DFT results

Task: estimate the r²SCAN+D3(BJ) result for Hf1 S8 Sn3 (P-4m2).
Answer: lattice constant a 4.230 Å, lattice constant c 15.05 Å, density 4.877 g/cm³, mean distance to the nearest neighbour 2.467 Å, shortest distance from Hf to its first shell of neighbours 2.422 Å and longest distance from Hf to its first shell of neighbours 2.422 Å

Task: estimate the PBE+U result for Ag1 F4 Fe1 (P21/c).
Answer: lattice constant a 6.189 Å, lattice constant b 5.131 Å, lattice constant c 5.651 Å and β of the conventional cell 104.4 °

Q: What does r2SCAN give for Ge4 Pb1 Si2 Sn1 (I-4) (biaxial ε∥ = +2%, (001) plane)?
A: The lattice constant a is 6.002 Å, the lattice constant c is 11.45 Å, the density is 5.416 g/cm³, the mean distance to the nearest neighbour is 2.496 Å, the shortest distance from Si to its first shell of neighbours is 2.425 Å and the longest distance from Si to its first shell of neighbours is 2.437 Å.

Task: estimate the r²SCAN+D3(BJ) result for AlB5N6 (P-62m) (+3% uniaxial strain along [1-100]).
Answer: lattice constant a 4.604 Å, lattice constant c 6.427 Å, density 2.371 g/cm³, mean distance to the nearest neighbour 1.482 Å, shortest distance from B to its first shell of neighbours 1.415 Å and longest distance from B to its first shell of neighbours 1.534 Å

Task: estimate the rev-vdW-DF2 result for TaMoS2Te2 (P-6m2) (+0.8% uniaxial strain along [0001]).
Answer: lattice constant a 3.316 Å, lattice constant c 13.66 Å, density 7.609 g/cm³, mean distance to the nearest neighbour 2.629 Å, shortest distance from Te to its first shell of neighbours 2.812 Å and longest distance from Te to its first shell of neighbours 2.812 Å

Q: What does PBEsol give for La2RuAlO6 (I4/m)?
A: The lattice constant a is 5.417 Å, the lattice constant c is 7.815 Å, the density is 7.268 g/cm³, the mean distance to the nearest neighbour is 2.018 Å, the shortest distance from Al to its first shell of neighbours is 1.885 Å and the longest distance from Al to its first shell of neighbours is 1.891 Å.

Task: estimate the PBEsol result for C2 Ge1 Si9 (Pm) ([100] axis strained uniaxially by +1%).
Answer: lattice constant a 6.333 Å, lattice constant b 3.534 Å, lattice constant c 8.758 Å, density 2.960 g/cm³, mean distance to the nearest neighbour 2.089 Å and shortest distance from C to its first shell of neighbours 1.915 Å

Task: estimate the PBEsol result for Ge1 Si1 Sn2 (P-4m2) (biaxial ε∥ = -0.5%, (001) plane).
Answer: lattice constant a 4.263 Å, lattice constant c 6.071 Å, density 5.089 g/cm³, mean distance to the nearest neighbour 2.609 Å, shortest distance from Si to its first shell of neighbours 2.601 Å and longest distance from Si to its first shell of neighbours 2.601 Å

Task: estimate the PBEsol result for Al2 C1 N1 Zr4 (P-3m1).
Answer: lattice constant a 3.263 Å, lattice constant c 14.35 Å, density 5.581 g/cm³ and mean distance to the nearest neighbour 2.444 Å

Q: What does LDA give for In1 O4 Sc1 Zn1 (R3m) (at 8 GPa)?
A: The lattice constant a is 3.332 Å, the lattice constant c is 25.58 Å, the density is 5.857 g/cm³, the mean distance to the nearest neighbour is 1.980 Å, the shortest distance from Zn to its first shell of neighbours is 1.920 Å and the longest distance from Zn to its first shell of neighbours is 1.980 Å.

Q: What does r2SCAN give for Sr3AlAs3 (Cmce) (-1.5% uniaxial strain along [100])?
A: The lattice constant a is 18.93 Å, the lattice constant b is 6.632 Å, the lattice constant c is 12.77 Å, the density is 4.265 g/cm³, the mean distance to the nearest neighbour is 2.758 Å and the shortest distance from Sr to its first shell of neighbours is 3.128 Å.
When Sr3AlAs3 (Cmce) is measured, a = 19.149 Å (single crystal, 200 K, single-crystal X-ray diffraction, on the paper's own axes). When unstrained Sr3AlAs3 (orthorhombic) is measured, the density is 4.29 g/cm³ (200 K, from X-ray cell).

Task: estimate the PBEsol result for Pd1 Si2 Ti1 (Pmc21).
Answer: lattice constant a 3.727 Å, lattice constant b 4.756 Å, lattice constant c 6.526 Å, density 6.042 g/cm³ and mean distance to the nearest neighbour 2.440 Å

Q: What does PBEsol give for monoclinic Ag2CO3 (biaxial ε∥ = +3%, (100) plane)?
A: The lattice constant a is 3.079 Å, the lattice constant b is 9.872 Å, the lattice constant c is 5.098 Å, the density is 5.994 g/cm³, the mean distance to the nearest neighbour is 1.593 Å and the shortest distance from Ag to its first shell of neighbours is 2.192 Å.
Measurements on Ag2CO3 (P21/m) find a = 4.852, b = 9.553, c = 3.255 Å (diffraction structure refinement, on the paper's own axes). Measurements on unstrained Ag2CO3 (P21/m) find a density of 6077 kg/m³ (298 K).

Q: What does PBE give for Al9 Co2 Eu1 (P6/mmm) (at 5 GPa)?
A: The lattice constant a is 7.753 Å, the lattice constant c is 3.799 Å, the density is 4.304 g/cm³, the mean distance to the nearest neighbour is 2.473 Å, the shortest distance from Co to its first shell of neighbours is 2.238 Å and the longest distance from Co to its first shell of neighbours is 2.512 Å.
Measurements on Al9 Co2 Eu1 (P6/mmm) at ambient pressure find a = 7.865, c = 3.898 Å (293 K, diffraction).

Task: estimate the PBEsol result for N5 Ti4 Zr1 (R-3m) ([0001] axis strained uniaxially by -1%).
Answer: lattice constant a 3.035 Å, lattice constant c 36.72 Å, density 6.000 g/cm³, mean distance to the nearest neighbour 2.124 Å, shortest distance from Ti to its first shell of neighbours 2.107 Å and longest distance from Ti to its first shell of neighbours 2.120 Å

Q: What does LDA give for Au1 Cd1 Sb1 (P4/nmm) (at 4 GPa)?
A: The lattice constant a is 4.964 Å, the lattice constant c is 5.524 Å, the density is 10.52 g/cm³, the mean distance to the nearest neighbour is 2.762 Å, the shortest distance from Sb to its first shell of neighbours is 2.762 Å and the longest distance from Sb to its first shell of neighbours is 2.927 Å.